DFT results

At the B3LYP level, ZnEu2Ge2OS6 in P-421m, no. 113 shows a lattice parameter along the a axis of 9.569 Å and a lattice parameter c of 6.304 Å. In experiments on ZnEu2Ge2OS6 (P-421m), a = 9.397, c = 6.159 Å (powder XRD).